DFT results

When CaLaY₂Te₄ (Cmmm) is calculated with TM, the cell volume per atom is 30.2 Å³/atom.
When CaMgAg3AuIn2 (R3m) (R3m order with 50% unlike pairs) is calculated with PBEsol, the cell volume per atom is 19.7 Å³/atom.
When FeIr4In3 (P4/mmm) (+2.4% biaxial strain in the (001) plane) is calculated with GAM (remark: doubtful: it relaxed to a cell whose proportions differ from the given one's by over 8%), the cell volume per atom is 16.6 Å³/atom.
We ran PBEsol on GaIn₅As₃Sb₃ (Pmm2) and found that its cell volume per atom is 30.4 Å³/atom.
We ran PBEsol on Hf₂Zr₂CrN₅ (Immm) (in the ferromagnetic phase) and found that its cell volume per atom is 11.1 Å³/atom.
When HfIr₆Sn (Amm2) is calculated with r2SCAN, the cell volume per atom is 15.4 Å³/atom.
We ran MACE-MPA-0 (machine-learned potential) on ordered Nb₀.₇₅Ta₀.₂₅Ru (P4/mmm) and found that its cell volume per atom is 16.2 Å³/atom.
When Ag₂CoSnS₄ (I4̄2m) is calculated with PET-OMat-S (machine-learned potential), the cell volume per atom is 22.8 Å³/atom.
When rocksalt tin monosulfide (Fm3̄m) (at 1.5 GPa) is calculated with PET-MAD-S 1.6 (machine-learned potential), the cell volume per atom is 24.1 Å³/atom. Experimentally, SnS (Fm-3m) at ambient pressure has a volume of 24.39 Å³/atom (diffraction).
When Zn₄HfGeO₈ (C2/m) is calculated with SevenNet-l3i5+D3(BJ) (machine-learned potential), the cell volume per atom is 11.3 Å³/atom.
When 3R-niobium disulfide (R3m) is calculated with r2SCAN+D3(BJ), the cell volume per atom is 19.4 Å³/atom.
When Cr₂Mn₃Al (P4/mmm) (at 10 GPa) is calculated with PBEsol, the cell volume per atom is 10.7 Å³/atom.